Simulation summary

Cs3(HSeO4)(SeO4) (space group P21/m) was studied in r2SCAN meta-GGA, where its phonon cutoff frequency equals 2456 cm-1, its maximum longitudinal phonon frequency at the Gamma point equals 2456 cm-1, its average phonon frequency equals 406 cm-1, its equivalent Debye temperature for the first phonon frequency moment equals 779 K, its widest gap in the phonon density of states equals 945 cm-1 and its ZPE equals 75.5 meV/atom.

InSiP3 (space group Pnma) was studied in r2SCAN meta-GGA (remark: may be too low, without LO-TO splitting), where its phonon cutoff frequency equals 504 cm-1.

the zirconium nickel phosphide ZrNiP2 (space group P4/nmm) was studied in r2SCAN meta-GGA, where its phonon cutoff frequency equals 375 cm-1, its average phonon frequency equals 232 cm-1, its equivalent Debye temperature for the first phonon frequency moment equals 444 K, its widest gap in the phonon density of states equals 13 cm-1, its ZPE equals 43.1 meV/atom and its specific heat capacity at constant volume c_V (T = 298 K) equals 0.420 J g⁻¹ K⁻¹.

the cesium iron oxide Cs2FeO4 (space group Pnma) was studied in r²SCAN+U, where its phonon cutoff frequency equals 888 cm-1, its maximum longitudinal phonon frequency at the Gamma point equals 888 cm-1, its average phonon frequency equals 288 cm-1, its equivalent Debye temperature for the first phonon frequency moment equals 552 K, its widest gap in the phonon density of states equals 478 cm-1 and its ZPE equals 53.6 meV/atom.

Within r²SCAN+rVV10, Cu3P2S8 (space group P-3m1) (remark: may be too low, without LO-TO splitting) is found to have a phonon cutoff frequency of 639 cm-1.

Within r²SCAN+U, the strontium chromium oxide Sr4Cr3O9 (space group P1) is found to have a phonon cutoff frequency of 687 cm-1, an average phonon frequency of 325 cm-1, an equivalent Debye temperature for the first phonon frequency moment of 623 K, a widest gap in the phonon density of states of 0 cm-1, a ZPE of 60.4 meV/atom and a specific heat capacity at constant volume c_V (T = 298 K) of 0.488 J g⁻¹ K⁻¹.

the cobalt boride CoB (space group Pnma) was studied in r2SCAN meta-GGA (remark: may be too low, without LO-TO splitting), where its phonon cutoff frequency equals 789 cm-1.

Within r²SCAN+rVV10, Cu2CdGeTe3Se (space group Cm) (remark: may be too low, without LO-TO splitting) is found to have a phonon cutoff frequency of 247 cm-1.

CrB-type YGe was studied in r2SCAN meta-GGA, where its phonon cutoff frequency equals 215 cm-1, its average phonon frequency equals 148 cm-1, its equivalent Debye temperature for the first phonon frequency moment equals 284 K, its widest gap in the phonon density of states equals 0 cm-1, its ZPE equals 27.5 meV/atom and its specific heat capacity at constant volume c_V (T = 298 K) equals 0.295 J g⁻¹ K⁻¹.

Within r²SCAN+rVV10, Ba5TeS4 (space group C2/m) is found to have a phonon cutoff frequency of 242 cm-1, a maximum longitudinal phonon frequency at the Gamma point of 242 cm-1, an average phonon frequency of 121 cm-1, an equivalent Debye temperature for the first phonon frequency moment of 232 K, a widest gap in the phonon density of states of 11 cm-1 and a ZPE of 22.5 meV/atom.

Within r2SCAN meta-GGA, the copper zinc tin sulfide Cu2ZnSnS4 (space group P-42c) is found to have a phonon cutoff frequency of 358 cm-1, an average phonon frequency of 198 cm-1, an equivalent Debye temperature for the first phonon frequency moment of 380 K, a widest gap in the phonon density of states of 71 cm-1, a ZPE of 36.8 meV/atom and a specific heat capacity at constant volume c_V (T = 298 K) of 0.414 J g⁻¹ K⁻¹. When Cu2ZnSnS4 (I-4) is measured, the Debye temperature is 294 K (polycrystal, calorimetric, relaxation calorimetry).

Within r²SCAN+rVV10, YAgTeSe (space group Cmm2) is found to have a phonon cutoff frequency of 222 cm-1, a maximum longitudinal phonon frequency at the Gamma point of 222 cm-1, an average phonon frequency of 109 cm-1, an equivalent Debye temperature for the first phonon frequency moment of 209 K, a widest gap in the phonon density of states of 0 cm-1 and a ZPE of 20.2 meV/atom.

Within r2SCAN meta-GGA, the barium bismuth oxide BaBiO3 (space group Imma) (remark: has imaginary modes; may be too low, without LO-TO splitting) is found to have a phonon cutoff frequency of 492 cm-1.

Within r2SCAN meta-GGA, rocksalt ZnO is found to have a phonon cutoff frequency of 544 cm-1, a maximum longitudinal phonon frequency at the Gamma point of 544 cm-1, an average phonon frequency of 269 cm-1, an equivalent Debye temperature for the first phonon frequency moment of 517 K, a widest gap in the phonon density of states of 0 cm-1 and a ZPE of 50.1 meV/atom. In the lab, ZnO (wurtzite, P63mc) shows a zone-centre LO phonon of 583 cm⁻¹ (E1, bulk sample, Raman spectroscopy) and a Debye temperature of 415.8 K (single crystal, 293 K, from elastic constants, ultrasonic pulse).

Within r²SCAN+rVV10, Al3Te3I (space group Pnma) is found to have a phonon cutoff frequency of 432 cm-1, an average phonon frequency of 171 cm-1, an equivalent Debye temperature for the first phonon frequency moment of 329 K, a widest gap in the phonon density of states of 59 cm-1, a ZPE of 31.9 meV/atom and a specific heat capacity at constant volume c_V (T = 298 K) of 0.273 J g⁻¹ K⁻¹.

Within r2SCAN meta-GGA, HfRuIrAl intermetallic (space group F-43m) (remark: may be too low, without LO-TO splitting) is found to have a phonon cutoff frequency of 353 cm-1.

the sodium iridium oxide Na4IrO4 (space group I4/m) was studied in r2SCAN meta-GGA, where its phonon cutoff frequency equals 709 cm-1, its average phonon frequency equals 292 cm-1, its equivalent Debye temperature for the first phonon frequency moment equals 560 K, its widest gap in the phonon density of states equals 110 cm-1, its ZPE equals 54.3 meV/atom and its specific heat capacity at constant volume c_V (T = 298 K) equals 0.534 J g⁻¹ K⁻¹.

Within r2SCAN meta-GGA, Ba7Ag(BO3)6 (space group P-1) (remark: may be too low, without LO-TO splitting) is found to have a phonon cutoff frequency of 1338 cm-1.

LiSr2Fe2N3 (space group C2/c) was studied in r2SCAN meta-GGA, where its phonon cutoff frequency equals 676 cm-1, its maximum longitudinal phonon frequency at the Gamma point equals 676 cm-1, its average phonon frequency equals 309 cm-1, its equivalent Debye temperature for the first phonon frequency moment equals 593 K, its widest gap in the phonon density of states equals 82 cm-1 and its ZPE equals 57.5 meV/atom.

Within r²SCAN+rVV10, AuS (space group C2/m) (remark: may be too low, without LO-TO splitting) is found to have a phonon cutoff frequency of 349 cm-1.

the cesium cobalt fluoride Cs4Co3F10 (space group P-1) was studied in r²SCAN+U, where its phonon cutoff frequency equals 484 cm-1, its average phonon frequency equals 195 cm-1, its equivalent Debye temperature for the first phonon frequency moment equals 373 K, its widest gap in the phonon density of states equals 17 cm-1, its ZPE equals 36.2 meV/atom and its specific heat capacity at constant volume c_V (T = 298 K) equals 0.429 J g⁻¹ K⁻¹.

the calcium lanthanum gold telluride CaLaAuTe3 (space group Cmcm) was studied in r²SCAN+rVV10, where its phonon cutoff frequency equals 185 cm-1, its maximum longitudinal phonon frequency at the Gamma point equals 185 cm-1, its average phonon frequency equals 95 cm-1, its equivalent Debye temperature for the first phonon frequency moment equals 183 K, its widest gap in the phonon density of states equals 0 cm-1 and its ZPE equals 17.7 meV/atom.

Within r2SCAN meta-GGA, the lanthanum cadmium aluminum sulfide La3CdAlS7 (space group P6_3) is found to have a phonon cutoff frequency of 480 cm-1, a maximum longitudinal phonon frequency at the Gamma point of 480 cm-1, an average phonon frequency of 191 cm-1, an equivalent Debye temperature for the first phonon frequency moment of 367 K, a widest gap in the phonon density of states of 65 cm-1 and a ZPE of 35.6 meV/atom.

Pr2SiO4Te (space group Pbcm) was studied in r2SCAN meta-GGA, where its phonon cutoff frequency equals 960 cm-1, its maximum longitudinal phonon frequency at the Gamma point equals 953 cm-1, its average phonon frequency equals 349 cm-1, its equivalent Debye temperature for the first phonon frequency moment equals 669 K, its widest gap in the phonon density of states equals 239 cm-1 and its ZPE equals 64.9 meV/atom.

Within r2SCAN meta-GGA, DyIrSi (space group Pnma) is found to have a phonon cutoff frequency of 370 cm-1, an average phonon frequency of 177 cm-1, an equivalent Debye temperature for the first phonon frequency moment of 340 K, a widest gap in the phonon density of states of 103 cm-1, a ZPE of 33.0 meV/atom and a specific heat capacity at constant volume c_V (T = 298 K) of 0.181 J g⁻¹ K⁻¹.

Within r2SCAN meta-GGA, layered perovskite Sr2RuO4 (remark: has imaginary modes; may be too low, without LO-TO splitting) is found to have a phonon cutoff frequency of 761 cm-1.

Within r2SCAN meta-GGA, α-Bi2Ti4O11 is found to have a phonon cutoff frequency of 957 cm-1, a maximum longitudinal phonon frequency at the Gamma point of 957 cm-1, an average phonon frequency of 350 cm-1, an equivalent Debye temperature for the first phonon frequency moment of 671 K, a widest gap in the phonon density of states of 29 cm-1 and a ZPE of 65.0 meV/atom.

Within r2SCAN meta-GGA, the potassium silver fluoride KAgF3 (space group Pnma) (remark: may be too low, without LO-TO splitting) is found to have a phonon cutoff frequency of 457 cm-1.

Within r²SCAN+rVV10, the bismuth telluride Bi10Te3 (space group R-3m) (remark: may be too low, without LO-TO splitting) is found to have a phonon cutoff frequency of 135 cm-1.

Within r²SCAN+U, SrCoRuO6 (space group P312) is found to have a phonon cutoff frequency of 728 cm-1, an average phonon frequency of 380 cm-1, an equivalent Debye temperature for the first phonon frequency moment of 729 K, a widest gap in the phonon density of states of 71 cm-1, a ZPE of 70.6 meV/atom and a specific heat capacity at constant volume c_V (T = 298 K) of 0.482 J g⁻¹ K⁻¹.

the lithium nickel oxide Li2NiO3 (space group C2/m) was studied in r²SCAN+U, where its phonon cutoff frequency equals 697 cm-1, its maximum longitudinal phonon frequency at the Gamma point equals 697 cm-1, its average phonon frequency equals 430 cm-1, its equivalent Debye temperature for the first phonon frequency moment equals 825 K, its widest gap in the phonon density of states equals 0 cm-1 and its ZPE equals 79.9 meV/atom.

Within r²SCAN+U, the iron vanadium oxide FeVO4 (space group Cmcm) is found to have a phonon cutoff frequency of 1000 cm-1, a maximum longitudinal phonon frequency at the Gamma point of 998 cm-1, an average phonon frequency of 402 cm-1, an equivalent Debye temperature for the first phonon frequency moment of 770 K, a widest gap in the phonon density of states of 127 cm-1 and a ZPE of 74.7 meV/atom.